DFT results

Task: estimate the DFT-r2SCAN result for V₂HfN in P4/nmm.
Answer: volume 12.7 Å³ per atom

Task: estimate the DFT-PBEsol result for InCsBr₂ in R3̄m ((0001) in-plane biaxial strain of +2.25%, no out-of-plane cell relaxation).
Answer: lowest optical phonon at the zone centre (negative if imaginary) 22.26 cm⁻¹, mean electronic relative permittivity 3.672, long-wavelength refractive index (mean over directions) 1.916 and birefringence (extraordinary less ordinary index) -0.104

Task: estimate the OFR2 result for AgNiTi₂ in Fm3̄m.
Answer: formation energy 0.00 eV per atom

Q: What does DFT-r2SCAN give for Y4HfZr3Sb4 in C2/m?
A: The volume is 25.3 Å³ per atom.

Q: What does DFT-r2SCAN give for In₂ZnLi₂Se₄S in Cm?
A: The bulk modulus is 41 GPa.

Q: What does DFT-PBEsol give for CuPd₅ in P4/mmm?
A: The calculated band gap is 0.00 eV.

When PtO (P42/mmc) is measured, the volume is 12.34 Å³/atom (diffraction).
Task: estimate the DFT-PBEsol result for tetragonal PtO.
Answer: volume 12.7 Å³ per atom

Task: estimate the HSE12s result for HgPd₃ in I4/mmm (with the lattice vectors of Pd₃In).
Answer: calculated band gap 0.00 eV

Q: What does optB88-vdW give for PtHfS₄ in P3̄m1 ((0001) in-plane biaxial strain of -1%) (remark: without LO-TO splitting)?
A: The highest zone-center phonon is 337 cm⁻¹.

Experimentally, Si0.5Ge0.5 (diamond-type random alloy, Fd-3m) has a highest zone-centre phonon of 490 cm⁻¹ (film, 300 K, Raman scattering).
Q: What does GFN1-xTB (tight binding) give for wurtzite Si₀.₅Ge₀.₅ (under +3.6% shear between [112̄0] and [0001]) (remark: without LO-TO splitting)?
A: The highest zone-center phonon is 334 cm⁻¹.

Q: What does DFT-r2SCAN give for Al₂In₂PAs₃ in P4̄m2 ((110) in-plane biaxial strain of +2%, no out-of-plane cell relaxation) (remark: without LO-TO splitting)?
A: The highest zone-center phonon is 362 cm⁻¹.

Q: What does DFT-PBEsol give for SnCaP₂O₈ in C2/m?
A: The shear modulus (Hill average) is 49.27 GPa, the Young's modulus (Hill average) is 120.5 GPa, the Poisson's ratio (Hill average) is 0.223, the longitudinal speed of sound in a polycrystal is 6.020 km/s and the transverse speed of sound in a polycrystal is 3.594 km/s.

Task: estimate the DFT-HSE06 result for LaO₂ in C2/m.
Answer: lattice constant a 6.799 Å, lattice constant b 4.102 Å, lattice constant c 6.690 Å, density 6.144 g/cm³, mean distance to the nearest neighbour 2.085 Å and β of the conventional cell 98.04 °

Task: estimate the B1WC result for BeC2 in P42/mnm.
Answer: calculated band gap 2.69 eV

Q: What does optB88-vdW give for Ca2Cu3Ga in Cm?
A: The density of states within about 0.2 eV of the Fermi level is 0.551 states/eV per atom.

Q: What does MS2 give for CoLaH₆ in R3̄m ((0001) in-plane biaxial strain of -1%)?
A: The volume is 8.2 Å³ per atom.